[HSE06] Ga4GeBi2Se (space group I-42m): theoretical band-gap energy = 0.00 eV
[r2SCAN] Ga₂AgNaTe₄ (space group I4̄, no. 82): theoretical band-gap energy = 1.19 eV
[r2SCAN] PdTe₂ (space group P3̄m1, no. 164): theoretical band-gap energy = 0.00 eV; vs measured: band gap = 0 eV (a metal, no gap)
[DD-PBE0] Zn₃Cd₂S₂Se₃ (space group Imm2, no. 44), -1.5% uniaxial strain along [010]: theoretical band-gap energy = 2.07 eV